crystal & symmetry & case & functional & remark & mean atomic volume [A^3/atom] & measured \\
\hline
Au$_{2}$Nb & Fd$\bar{3}$m & - & PBEsol & - & 17.6 & Au2Nb (P6/mmm): volume 16.89 Å³/atom (diffraction) \\
Bi$_{4}$Cu$_{2}$Ag & R$\bar{3}$m & under 3 GPa pressure & MACE-MPA-0 (machine-learned potential) & - & 23.8 & - \\
Na2BePbP2 & P3m1 & -2% biaxial strain in the (0001) plane & PET-OMAD-S (machine-learned potential) & - & 20.7 & - \\
C$_{16}$H$_{11}$N$_{3}$ & P$\bar{1}$ & - & HSE06+D3 & - & 9.8 & volume 9.89 Å³/atom (293 K, diffraction) \\
Cu$_{6}$Si$_{2}$O$_{7}$ & P2/c & - & PBEsol & - & 11.2 & - \\
Ca2ZnSn2 & C2/m & - & HSE06 & - & 26.8 & - \\
AgZrBa$_{4}$O$_{8}$ & Cmmm & - & PBEsol & - & 16.1 & - \\
ordered InSe$_{1.25}$S$_{0.75}$ & Cm & Cm ordering, 52% unlike pairs & rVV10 & - & 25.8 & - \\
TaAs & Cmcm & - & PBEsol & - & 16.7 & - \\
C$_{10}$H$_{12}$N$_{2}$ & Cc & under 1 GPa pressure & rVV10 & doubtful: the cell isn't fully relaxed & 8.2 & C10H12N2 (Cc) at ambient pressure: volume 8.86 Å³/atom (100 K, diffraction) \\
Ga$_{2}$CuPd$_{4}$Mn & P4/mmm & under 1.5 GPa pressure & PBEsol & - & 13.7 & - \\
Al$_{2}$GaPdIr$_{2}$Ta$_{3}$ & Amm2 & - & PET-MAD-S 1.6 (machine-learned potential) & - & 15.5 & - \\
Hg$_{3}$Cd$_{3}$S$_{2}$Te$_{4}$ & P3m1 & - & r2SCAN & - & 32.1 & - \\
TaTi$_{2}$MgO$_{6}$ & R3 & biaxial ε$_{∥}$ = +1.6%, (0001) plane & r2SCAN & - & 10.8 & - \\
Pb$_{4}$Ni$_{2}$Pt & R$\bar{3}$m & - & SevenNet-l3i5 (machine-learned potential) & - & 22.2 & - \\
Bi6O8S & R-3 & - & r2SCAN & - & 18.4 & - \\